When O6SnSrTi2 (space group R32, No. 155) is calculated with SevenNet-l3i5 (machine-learned potential), the atomic volume is 12 Å³/atom.

When AsIn2Sb (space group R3m, No. 160) is calculated with DFT-PBEsol, the atomic volume is 31 Å³/atom.

We ran PET-OMAD-S+D3(BJ) (machine-learned potential) on wurtzite CdSe (space group P63mc) and found that its atomic volume is 27 Å³/atom. Experimentally, CdSe (P63mc) has a volume of 28.05 Å³/atom (diffraction).

When HgSeTe2Zn2 (space group I-4m2, No. 119) is calculated with Stillinger-Weber (force field), the atomic volume is 28 Å³/atom.

We ran PET-OMAD-S (machine-learned potential) on B31 NiSi (at 2 gigapascals) and found that its atomic volume is 12 Å³/atom. Measurements on NiSi (Pnma) at ambient pressure find a volume of 12.10 Å³/atom (diffraction).

We ran DFT-PBEsol on Si2N2O (space group Imm2) and found that its atomic volume is 12 Å³/atom. Experimentally, Si2N2O (Cmc21) has a volume of 11.82 Å³/atom (diffraction).

When Ag3Cu3Sn2 (space group Pmm2, No. 25) (-0.75% equibiaxial strain in (001)) is calculated with PET-OMAD-S (machine-learned potential), the atomic volume is 16 Å³/atom.

When Al4PAs3 (space group Pmm2) (+1.5% biaxial strain in the (001) plane) is calculated with PET-MAD-S 1.6+D3(BJ) (machine-learned potential), the atomic volume is 22 Å³/atom.

We ran DFT-PBEsol on Fe2Ni4PdPt (space group Pmmm, No. 47) (+2% equibiaxial strain in (001)) and found that its atomic volume is 12 Å³/atom.

When LaSi2 (space group P6/mmm, No. 191) is calculated with PET-OMat-S (machine-learned potential), the atomic volume is 22 Å³/atom.

When AlInGaN3 (space group I4mm) is calculated with SevenNet-l3i5 (machine-learned potential), the atomic volume is 11 Å³/atom.

We ran DFT-r2SCAN on B1 SY and found that its atomic volume is 21 Å³/atom. When it is measured, the volume is 20.65 Å³/atom (diffraction).